Ga4AlPN4 [Imm2, #44] was studied in GGA-PBE, where its formation energy from the elements equals -0.4 eV per atom. Within PET-MAD-S 1.6 (machine-learned potential), β-Si3N4 is found to have a formation energy from the elements of -1.3 eV per atom. Experiment gives it a formation enthalpy of -828 kJ/mol (powder, 298.15 K, fluorine combustion calorimetry). Within MACE-MPA-0 (machine-learned potential), In2Al3As5 [Imm2, #44] is found to have a formation energy from the elements of -0.4 eV per atom. Within r2SCAN+rVV10, Mg4Cd4S4Te3Se [Imm2, #44] (remark: doubtful: it includes the strain energy of another functional's geometry) is found to have a formation energy from the elements of -1.0 eV per atom.